Computed values

Mg3FeSi2O8 in No. 26 by r2SCAN+U → pressure coefficient of the band gap dE_g/dP 9.1 meV/GPa, calculated band-gap deformation potential dE_g/d ln V -1.20 eV, calculated hydrostatic deformation potential of the lowest direct gap (dE/d ln V) -1.20 eV, normalized volume derivative of the magnetic moment, (V/M)(dM/dV) 0.01, inverse volume compressibility 133 GPa [expt.: Mg1.5Fe0.5SiO4 (alloy, wadsleyite, Imma): bulk modulus = 173 GPa (298 K, isothermal)]
SrCa3Sn2 in Pmc21 by DFT (r2SCAN) → pressure coefficient of the band gap dE_g/dP -65.1 meV/GPa, calculated band-gap deformation potential dE_g/d ln V 2.10 eV, calculated hydrostatic deformation potential of the lowest direct gap (dE/d ln V) 2.10 eV, inverse volume compressibility 32.3 GPa
RbNa2AsS4 in I-42m by r2SCAN+rVV10 → pressure coefficient of the band gap dE_g/dP -44.7 meV/GPa, calculated band-gap deformation potential dE_g/d ln V 1.09 eV, calculated hydrostatic deformation potential of the lowest direct gap (dE/d ln V) 1.09 eV, inverse volume compressibility 24.4 GPa
Cs2PdI2Br4 in I4/mmm by r2SCAN+rVV10 → pressure coefficient of the band gap dE_g/dP -175 meV/GPa, calculated band-gap deformation potential dE_g/d ln V 3.22 eV, calculated hydrostatic deformation potential of the lowest direct gap (dE/d ln V) 2.24 eV, inverse volume compressibility 18.4 GPa
Ca2InRuO6 in No. 14 by DFT (r2SCAN) → pressure coefficient of the band gap dE_g/dP 1.9 meV/GPa, calculated band-gap deformation potential dE_g/d ln V -0.30 eV, calculated hydrostatic deformation potential of the lowest direct gap (dE/d ln V) -0.33 eV, normalized volume derivative of the magnetic moment, (V/M)(dM/dV) 0.09, inverse volume compressibility 163 GPa
Sr3GeN3 in No. 148 by DFT (r2SCAN) → pressure coefficient of the band gap dE_g/dP -12.9 meV/GPa, calculated band-gap deformation potential dE_g/d ln V 0.90 eV, calculated hydrostatic deformation potential of the lowest direct gap (dE/d ln V) -0.47 eV, inverse volume compressibility 69.5 GPa
SrBeAsH in No. 156 by DFT (r2SCAN) → pressure coefficient of the band gap dE_g/dP -20.1 meV/GPa, calculated band-gap deformation potential dE_g/d ln V 1.24 eV, calculated hydrostatic deformation potential of the lowest direct gap (dE/d ln V) -0.50 eV, inverse volume compressibility 61.7 GPa
K6InTe4Cl in No. 186 by r2SCAN+rVV10 → pressure coefficient of the band gap dE_g/dP 74.6 meV/GPa, calculated band-gap deformation potential dE_g/d ln V -1.14 eV, calculated hydrostatic deformation potential of the lowest direct gap (dE/d ln V) -1.14 eV, inverse volume compressibility 15.3 GPa
CaLa2HfO6 in No. 146 by DFT (r2SCAN) → pressure coefficient of the band gap dE_g/dP 27.1 meV/GPa, calculated band-gap deformation potential dE_g/d ln V -2.87 eV, calculated hydrostatic deformation potential of the lowest direct gap (dE/d ln V) -1.56 eV, inverse volume compressibility 106 GPa
Ca3Al2Sb4 in No. 58 by r2SCAN+rVV10 → pressure coefficient of the band gap dE_g/dP -70.0 meV/GPa, calculated band-gap deformation potential dE_g/d ln V 2.96 eV, calculated hydrostatic deformation potential of the lowest direct gap (dE/d ln V) 2.96 eV, inverse volume compressibility 42.3 GPa
Ca2MgMnSe4 in P2/m by DFT (r2SCAN) → pressure coefficient of the band gap dE_g/dP -52.5 meV/GPa, calculated band-gap deformation potential dE_g/d ln V 3.15 eV, calculated hydrostatic deformation potential of the lowest direct gap (dE/d ln V) 3.00 eV, normalized volume derivative of the magnetic moment, (V/M)(dM/dV) 0.04, inverse volume compressibility 59.9 GPa
GaSb in R-3m by r2SCAN+rVV10 → pressure coefficient of the band gap dE_g/dP -0.1 meV/GPa, calculated band-gap deformation potential dE_g/d ln V 0.01 eV, calculated hydrostatic deformation potential of the lowest direct gap (dE/d ln V) -7.02 eV, inverse volume compressibility 53.7 GPa [expt.: GaSb (zincblende, F-43m): pressure slope of the gap = 145 meV/GPa, bulk modulus = 57 GPa]
Cs2Cu2Sb2Se5 in No. 2 by r2SCAN+rVV10 → pressure coefficient of the band gap dE_g/dP -39.2 meV/GPa, calculated band-gap deformation potential dE_g/d ln V 0.85 eV, calculated hydrostatic deformation potential of the lowest direct gap (dE/d ln V) 0.92 eV, inverse volume compressibility 21.6 GPa
Ba2GeSe2S2 in No. 11 by r2SCAN+rVV10 → pressure coefficient of the band gap dE_g/dP -97.4 meV/GPa, calculated band-gap deformation potential dE_g/d ln V 2.86 eV, inverse volume compressibility 29.4 GPa
FeBO3 in Pnma by r2SCAN+U → pressure coefficient of the band gap dE_g/dP 13.7 meV/GPa, calculated band-gap deformation potential dE_g/d ln V -2.51 eV, calculated hydrostatic deformation potential of the lowest direct gap (dE/d ln V) -2.51 eV, normalized volume derivative of the magnetic moment, (V/M)(dM/dV) 0.09, inverse volume compressibility 183 GPa [expt.: FeBO3 (rhombohedral calcite-type, low-pressure high-spin, R-3c): bulk modulus = 200.1 GPa (single crystal, 298 K, single-crystal XRD)]
C12H22O4Pb in P-1 by r2SCAN+rVV10 → pressure coefficient of the band gap dE_g/dP 57.8 meV/GPa, calculated band-gap deformation potential dE_g/d ln V -0.76 eV, calculated hydrostatic deformation potential of the lowest direct gap (dE/d ln V) 0.33 eV, inverse volume compressibility 13.1 GPa